formula, space group, method, result, measured
Be, P63/mmc, vdW-DF-cx, volume 8.0 Å³ per atom, volume 8.11 Å³/atom (diffraction)
Li₂ZrF₆ (dilithium hexafluorozirconate), "P-31m, trigonal", HSE06+D3, formation energy -3.59 eV per atom, -